Calculated properties

Within r²SCAN+U, monoclinic lanthanum cobalt oxide (LaCoO3) (space group C2/c) is found to have a formation energy of -2.54 eV atom⁻¹. In experiments on LaCoO3 (R-3c), the formation enthalpy is -1232 kJ/mol, or -2.554 eV/atom (powder, 298.15 K, acid solution calorimetry).